First-principles data

Y2Si4CN6 (P21/c, monoclinic); r2SCAN+U ΔSCF, scaled to measurement; estimated energy of Ce³⁺'s lowest 4f-5d absorption 2.55 eV
luzonite-type In0.75Ga0.25As (P-43m, cubic); QSGW; least direct gap by QSGW 0.72 eV; vs measured: In0.75Ga0.25As (alloy, F-43m): band gap = 0.57 eV (13 K, photoluminescence)
yttrium orthochromite (Pnma, orthorhombic); the spin-polarised Bethe-Salpeter equation (on G0W0's levels from HSE06); energy of the lowest d-d exciton by the Bethe-Salpeter equation 2.11 eV
Hf-Ta-Al compound Hf2Ta2Al3 (P6/mmm, hexagonal); DFT (r2SCAN); shear modulus 103 GPa; Young's modulus 252 GPa
scheelite-type potassium tetraoxoruthenate(VII), (001) surface plane; RPBE (remark: relaxed again to a c axis 11% longer than its try's); adsorption energy of O by RPBE 3.58 eV
γ-cobalt(II) metavanadate, (010) surface plane; r2SCAN+U; ionization energy 7.49 eV
BiScB2O6 (R-3, rhombohedral), (10-14) surface plane; r2SCAN+rVV10; ionization energy 6.50 eV
Ta2Nb3 (Fmmm); DFT (r2SCAN); energy of formation 0.00 eV/atom
SrSnS3 (strontium tin sulfide) (Pnma, orthorhombic); DFT (r2SCAN); bulk modulus 56 GPa
gold; r2SCAN+rVV10; shear modulus 22 GPa; Young's modulus 62 GPa; vs measured: shear modulus = 28.5 GPa (fcc), Young's modulus = 80 GPa (fcc, 293 K)
Cr-Ir compound CrIr3 (Pm-3m, cubic); DFT (r2SCAN); mean energy of a set of vacancies 2.62 eV
arsenic monoselenide (Pbcn, orthorhombic); r2SCAN+D4; energy of formation -0.10 eV/atom; vs measured: As4Se4 (monoclinic, P21/c): formation enthalpy = -154 kJ/mol (298.15 K)